Computed values

We ran PBE on Z phase (CrNbN) and found that its mean atomic volume is 11 Å³/atom. Experiment gives it a volume of 11.36 Å³/atom (diffraction).